When tetragonal CuBiOTe [P4/nmm] is calculated with DFT-PBE (remark: doubtful), the density of states within about 0.2 eV of the Fermi level is 0.075 states/eV per atom.
When Pb6Te2SSe3 [Cm] is calculated with revTPSS, the energy of mixing from Pb2SSe and Pb2TeSe in the Cm structure is 11.45 meV/atom.
When the (110) surface of tetragonal PtNiGa2 [P4/mmm] (4.2 Å thick) is calculated with DFT-PBE (remark: doubtful), the density of states within about 0.2 eV of the Fermi level is 0.591 states/eV per atom.
We ran DFT-PBE on As incorporated on the Ge sublattice (As_Ge) in hexagonal LaRu3GeSi [P-6c2] (x_As = 25%) (remark: doubtful: the cell's symmetry or starting geometry may have kept it from a lower structure) and found that its density of states within about 0.4 eV of the Fermi level is 0.817 states/eV per atom.
When Si2SnGe [P4/mmm] is calculated with DFT-PBE, the energy of formation is 0.40 eV per atom.
When the (11-20) surface of hexagonal TiO2 [P6222] (9.5 Å thick) is calculated with DFT-PBEsol, the surface energy is 0.65 J/m². In the lab, TiO2 (rutile, P42/mnm) shows a mean surface energy of 2.2 J/m² (surface enthalpy).
We ran DFT-r2SCAN on tetragonal Hf2ZrTiCu4Si8 [I4mm] (remark: doubtful) and found that its density of states within about 0.4 eV of the Fermi level is 0.346 states/eV per atom.
We ran mBJ on ilmenite NiTiO3 [R-3] and found that its net moment is 0.40 μB per atom. When it is measured, the saturation moment per atom is 0.446 μB (in a saturating field, 1.5 K, pulsed-field magnetisation).
We ran rev-vdW-DF2 on a 2D sheet of monoclinic ordered GeS0.5Se0.5 [P21/m] (3-layer-thick film) and found that its ionization potential is 4.88 eV. Experiment gives GeS0.5Se0.5 (alloy, Pnma) an ionisation energy of 5.6 eV (XPS).
We ran GFN1-xTB (tight binding) on trigonal Al6GaBAs8 [P3m1] and found that its elastic constant C44 is 22.61 GPa and its highest zone-centre vibration of the computed cell is 593.7 cm⁻¹.
We ran SevenNet-l3i5 (machine-learned potential) on tetragonal BaSr5GaBiO2 [P4/mmm] and found that its volume is 29.1 Å³ per atom.
When hexagonal ThPtPb [P-62m] is calculated with SevenNet-0 (machine-learned potential) (remark: doubtful: it relaxed to a cell whose proportions differ from the given one's by over 8%), the volume is 24.6 Å³ per atom.
When P incorporated on the Se sublattice (P_Se) (next to 3 Mo) in rhombohedral Mo3WS4Se4 [R3m] (1 out of 8) is calculated with r²SCAN+D3(BJ), the lattice constant a is 6.488 Å, the lattice constant c is 18.47 Å, the mean distance from the doped site to its 3 nearest neighbours is 2.405 Å and the change in volume per atom is -1.877 %.
We ran r²SCAN+D3(BJ) on a sheet of Cd2PCl [P3m1] (3 layers) and found that its calculated band gap is 0.00 eV.
We ran WC on cubic ordered Al0.25Ga0.75N [P-43m] (remark: doubtful: it includes the strain energy of another functional's geometry) and found that its energy of mixing from GaN and AlN in the F-43m structure is 0.880 meV/atom.
When O incorporated on the C sublattice (O_C) in rhombohedral Ti2CN [R-3m] (1 out of 7) is calculated with DFT-PBEsol, the substitution energy is -3.79 eV.
When a 2D sheet of trigonal HfSSe [P3m1] (2-layer-thick film) is calculated with revPBE (remark: doubtful), the electron affinity is 4.97 eV.
When the (11-20) surface of trigonal ordered InP0.5Sb0.5 [P3m1] (8.7 Å thick) is calculated with DFT-PBEsol, the electron affinity is 3.89 eV.
When a 2D sheet of 3R-TaS2 (1 monolayer) is calculated with optB88-vdW, the work function is 6.22 eV. When TaS2 (P63/mmc) is measured, the work function is 5.6 eV.
When As incorporated on the Si sublattice (As_Si) (10-fold site) in rhombohedral RuPdSi4 [R-3m] (1 out of 16) is calculated with DFT (LDA) (remark: doubtful: it includes the strain energy of another functional's geometry), the substitution energy is 0.48 eV.
We ran DFT (LDA) on double perovskite Sr2LiReO6 [Fm-3m] and found that its mean electron mass is 0.82 electron masses.
We ran DFT-PBEsol on the (11-20) surface of trigonal TiWN [P3m1] (7.5 Å thick) and found that its work function is 3.69 eV.
We ran rev-vdW-DF2 on the (100) surface of tetragonal LaIrGe3 [I4mm] (4.5 Å thick) and found that its density of states within about 0.2 eV of the Fermi level is 0.660 states/eV per atom.
When a neutral Se-on-Ta antisite defect (Se_Ta) in trigonal WTaS2Se2 [P3m1] (supercell size: 24 atoms) is calculated with PBE+D3(BJ), the mean outward shift of the defect site's first shell of neighbours is 0.118 Å and the largest shift of a host atom is 0.254 Å.
We ran DFT-r2SCAN on chalcopyrite MgSiAs2 and found that its calculated widest gap near the Fermi level is 1.522 eV and its calculated gap between filled and empty levels is 1.522 eV. Experiment gives it a band gap of 1.83 eV.
We ran DFT-PBE on the (110) surface of tetragonal ordered CoGa0.5Al0.5 [P4/mmm] (10.1 Å thick) and found that its density of states within about 0.2 eV of the Fermi level is 0.647 states/eV per atom.
When tetragonal Ag2HgSiTe4 [I-42m] is calculated with MACE-MPA-0 (machine-learned potential), the bulk modulus is 35 GPa.
We ran WC on the (0001) surface of hexagonal Mo3TlSe3 [P63/m] (11.2 Å thick) and found that its work function is 4.59 eV.
When the (10-10) surface of trigonal ordered Zr0.5Ti0.5 [P-3m1] (7.9 Å thick) is calculated with DFT-PBE (remark: doubtful: it includes the strain energy of another functional's geometry), the surface energy is 1.68 J/m².
When monoclinic ordered Sc0.5In0.5N [Cm] is calculated with DFT-r2SCAN, the lattice constant a is 16.77 Å, the lattice constant b is 3.258 Å, the lattice constant c is 5.630 Å, the density is 6.453 g/cm³, the mean distance to the nearest neighbour is 2.265 Å and the β of the conventional cell is 109.5 °.
When orthorhombic LiH2OBr [Cmcm] is calculated with DFT-PBEsol, the calculated widest gap near the Fermi level is 4.469 eV and the calculated gap between filled and empty levels is 4.469 eV.
We ran SCAN on the (11-20) surface of rhombohedral PbSnSeTe [R3m] (6.6 Å thick) and found that its ionization potential is 4.54 eV.